crystal & space group & system & experiment & theory & remark & calculated band gap [eV] \\
\hline
Ag2CuAl3 & P4/mmm & - & - & optB88-vdW & - & 0.00 \\
TiNb$_{3}$SSe$_{7}$ & Pm & - & - & HSE06+D3(BJ) & - & 0.00 \\
Bi2YInO6 & Pc & +1.2% biaxial strain in the (001) plane & - & HSE & - & 4.19 \\
Lu$_{2}$O$_{3}$ & Cmcm & - & Lu2O3 (Ia-3): band gap = 5.5 eV & HSE & - & 4.11 \\
Hf3SnSi & Cmmm & - & - & GGA-PBEsol & - & 0.00 \\
TiTaMn$_{4}$ & F$\bar{4}$3m & - & - & r²SCAN & doubtful & 0.00 \\
Ag$_{2}$HgSnS$_{2}$Te$_{2}$ & C2 & - & - & HSE & - & 0.59 \\
ZnIn$_{8}$ & I4/mmm & - & - & GGA-PBEsol & - & 0.00 \\
GaAlPAs & Pmm2 & - & - & QSGW & - & 2.11 \\
Ti$_{2}$Cu$_{2}$GeSiSb$_{2}$ & P$\bar{4}$m2 & - & - & HSE & - & 0.00 \\
GdKSe2 & R-3m & - & - & HSE & - & 2.55 \\
Zr$_{2}$NbSi$_{2}$ & P4/mbm & -1.2% [110] uniaxial strain & - & r²SCAN & - & 0.00 \\
alpha-N & Pa$\bar{3}$ & P = 4 GPa & N2 (Pa-3): optical gap = 8.5 eV (film, 6 K, VUV absorption) & HSE06+D3 & - & 8.83 \\
TiCo2Al5 & P2/m & - & - & HSE12s & - & 0.00 \\
C2N4O4Se3 & C2/c & - & - & r2SCAN+D4 & - & 1.29 \\
Ta$_{6}$VFe & Cmmm & - & - & optPBE-vdW & - & 0.00 \\